Within CHGNet 0.3.0 (machine-learned potential), HfGeO$_4$ (R$\bar{3}$m) (remark: without LO-TO splitting) is found to have a highest zone-center phonon of 639 cm⁻¹.
lanthanum lead tin oxide (La$_2$PbSnO$_6$) (R$\bar{3}$) was studied in SevenNet-l3i5 (machine-learned potential) (remark: without LO-TO splitting), where its highest zone-center phonon equals 565 cm⁻¹.
Within rev-vdW-DF2, cubic CaF$_2$ (remark: without LO-TO splitting) is found to have a highest zone-center phonon of 315 cm⁻¹. When it is measured, the highest zone-centre phonon is 323 cm⁻¹ (fluorite, single crystal, 300 K, Raman spectroscopy).
ruthenium iridium niobium oxide (RuIr$_2$NbO$_8$) (Cmm2) was studied in SevenNet-l3i5 (machine-learned potential) (remark: without LO-TO splitting), where its highest zone-center phonon equals 721 cm⁻¹.